We ran r²SCAN+rVV10 shifted to the HSE06 gap on Sr2SnSe3 [Immm] and found that its refractive index n (λ → ∞) is 2.84, its optical dielectric constant is 8.09, its n at 589 nm is 4.14, its long-wavelength birefringence is 0.569, its optical birefringence at 589 nm is 3.321 and its direct absorption onset at α = 1 μm⁻¹ is 1.94 eV.

We ran DFT (r2SCAN) on U₂RuGa₈ [#123] and found that its atomic volume is 19 Å^3/atom. Experiment gives it a volume of 18.53 Å³/atom (diffraction).